First-principles data

DFT-r2SCAN predicts that In substituting for Zn in Li2Pd4ZnSn (space group R-3m) (1 in 4) has a substitutional energy of -0.25 eV.

PET-OMAD-S (machine-learned potential) gives Na3PS2Se2 (space group P21) a volume per atom of 22.3 Å³ per atom.

PBE+D3(BJ) gives a neutral Se monovacancy (VSe) (site 4 of 6) in WMo3S2Se6 (space group P3m1, trigonal) (36-atom cell, μi = μi(pure element)) a defect formation enthalpy ΔHf of 2.95 eV.

r2SCAN+D4 predicts that the (110) face of hieratite (potassium hexafluorosilicate) (film thickness 11.4 Å) has an E_vac − E_VBM of 8.75 eV.

DFT-PBEsol gives a neutral Zr vacancy in Mg2ZrO4 (space group Imma) (28-atom cell, from the pure elements) a defect formation enthalpy ΔHf of 15.87 eV.

MACE-MPA-0 (machine-learned potential) predicts that a neutral Ni monovacancy (VNi) in CoNi (space group R-3m, rhombohedral) (in the nickel-rich limit, using a cell of 32 atoms) has a defect formation enthalpy ΔHf of 1.75 eV.

revPBE predicts that ZrTiCoSi2 (100) (space group I-4m2, tetragonal) (film thickness 5.6 Å) has a work function of 3.52 eV.

DFT-PBEsol predicts that O'3-NaNiO2 (space group C2/m) has a volume per atom of 9.8 Å³ per atom. Measurements on it find a volume of 9.98 Å³/atom (diffraction).

DFT-r2SCAN gives In incorporated on the Sn sublattice (InSn) (site 1 of 5) in SnGe (space group Imm2, orthorhombic) (with 10% indium) (remark: doubtful) an average DOS within approximately ±0.4 eV of the Fermi level of 0.144 states/eV per atom.

PET-OMat-S (machine-learned potential) gives TiIrSi2 (space group Pmn21) a ΔHf of -0.61 eV per atom.

revPBE gives a (110) film of BN (about 8 Å thick, with Ga for the outermost B) a work function of 2.72 eV.

r2SCAN+D3(BJ)-ATM gives a 2D sheet of SnSe2 (tin diselenide) a mean 2D Young's modulus of 65.71 N/m.